Calculated properties

formula & space group & system & method & result & experimental value \\
\hline
CuAuSn intermetallic & I4/mmm & (112) face & r2SCAN & surface energy 0.76 J/m² & - \\
LuW7S16 & R3m & - & HSE06+D3 & volume 17.3 Å³ per atom & - \\
AgZn2AlS4 & I-42m & - & HSE06 & computed band gap 3.14 eV & - \\
Hg3SiS2F6 & P-3m1 & - & r2SCAN+rVV10 & volume 17.0 Å³ per atom & - \\
ordered Mg0.25Zn0.75Se & I-42m & atoms: as cut & G0W0 from r2SCAN & computed band gap by G0W0 3.20 eV & - \\
high-pressure clinoenstatite (MgSiO3) & C2/c & - & r2SCAN+U & magnetic moment 0.00 μB per atom & - \\
Ba12SrAu7 intermetallic & R-3 & (10-10) face & r2SCAN & surface energy 0.43 J/m² & - \\
Ta2PtBe2 intermetallic & P4/mbm & (211) face & r2SCAN & surface energy 2.95 J/m² & - \\
Ba3PbSn12O16 & P-6 & - & r2SCANh & volume 19.1 Å³ per atom & - \\
Na2CuTaSe4 & C2/c & (100) surface & r2SCAN & surface energy 0.15 J/m² & - \\
ordered Sn0.75Si0.25 & P-4m2 & - & r2SCAN+rVV10 & volume 30.7 Å³ per atom & - \\
LaRuGa2 intermetallic & Cmcm & - & r2SCAN+rVV10 & mean surface energy of the equilibrium shape 1.318 J/m²; share of the equilibrium shape on its main form of face 26 %; flatness of the equilibrium shape 1.01; elongation of the equilibrium shape 1.03; sphericity of the equilibrium shape 0.95; formation energy of a 5 nm particle -0.385 eV per atom & - \\
Nb7Si8O28(AsO4) & Fmm2 & - & r2SCAN & bulk modulus 200 GPa & - \\
CaGeO3 & C2/c & - & r2SCAN & bulk modulus 77 GPa & CaGeO3 (orthorhombic perovskite, Pnma): bulk modulus 194 GPa (single crystal, high-pressure single-crystal X-ray diffraction) \\
ordered Sb2Te1.5S1.5 & Pmc21 & - & r2SCAN & electronic permittivity by r2SCAN 17.89 & - \\
lithium nickel tin oxide (Li2NiSn3O8) & R-3m & - & r2SCAN+U & magnetic moment 0.00 μB per atom & - \\